rigid-ion Morse (force field) predicts that cuprite dicopper oxide ([001]–[110] shear strain: +6.75%) has a total energy per atom referenced to zero strain of 3.769 meV atom⁻¹ and a τ of 1.433 GPa. DFT-PBE predicts that Ba2LaTaO6 [R-3, #148] has a hole effective mass (harmonic mean over directions) of 2.646 m0. r2SCANh predicts that VNbO5 [Pm] (+1.6% biaxial strain in the (001) plane) has a computed min. direct gap of 2.357 eV. DFT-r2SCAN gives CsTiTeSe [Pmm2] (remark: doubtful: it includes the strain energy of another functional's geometry) an E_f of -1.0 eV atom⁻¹. PET-OMat-S (machine-learned potential) gives rammelsbergite (NiAs2) [Pnnm] a volume of 17 Å^3/atom. In the lab, NiAs2 (Pnnm) shows a volume of 16.29 Å³/atom (diffraction). DFT-PBE gives BaPtGe [P-6m2] a density of states within about 0.2 eV of the Fermi energy of 0.884 states/eV per atom. DFT-PBEsol gives a sheet of WMoS4 an electron affinity χ of 5.7 eV. PBE+U predicts that Sr2GdSbO6 [Fm-3m, #225] has an E_f of -3.0 eV atom⁻¹. DFT (LDA) gives Se [Pm-3m] a density of states within about 0.2 eV of the Fermi energy of 0.475 states/eV per atom and an avg. Fermi velocity v_F of 16.38 10⁵ m/s. SCAN predicts that ordered CuIn0.75Al0.25O2 [P2/m, #10] has a computed energy gap of 0.8 eV. DFT-HSE06 predicts that a 2D form of InSbTe3 (lattice parameters set to BiSbTe3 values) (remark: doubtful) has a valence band maximum below the vacuum level of 5.3 eV. DFT-PBEsol predicts that a 2D form of GeBiSbTe4 (+2% in-plane uniaxial strain perpendicular to the shortest lattice vector, other dimensions fixed) (remark: doubtful) has an electron affinity χ of 5.1 eV. r2SCAN+rVV10 gives platinum(IV) sulfide (PtS2) [P-3m1, #164] (remark: doubtful: it relaxed to a cell whose proportions differ from the given one's by over 8%) a volume of 19 Å^3/atom. Measurements on PtS2 (P-3m1) find a volume of 18.26 Å³/atom (diffraction). SCAN predicts that B2 LuAu has a density of states within about 0.2 eV of the Fermi energy of 0.446 states/eV per atom and an avg. Fermi velocity v_F of 8.061 10⁵ m/s. DFT-HSE06 gives elpasolite Rb2NaAlF6 a computed energy gap of 9.3 eV. DFT-PBE predicts that ordered Si0.125Ge0.875 [Cm, #8] (+2% (010) biaxial strain, out-of-plane dimension fixed) has a density of states within about 0.2 eV of the Fermi energy of 0.032 states/eV per atom, a total energy per atom referenced to zero strain of 9.016 meV atom⁻¹ and an average of the two in-plane principal stresses (tension taken as positive) of 2.962 GPa.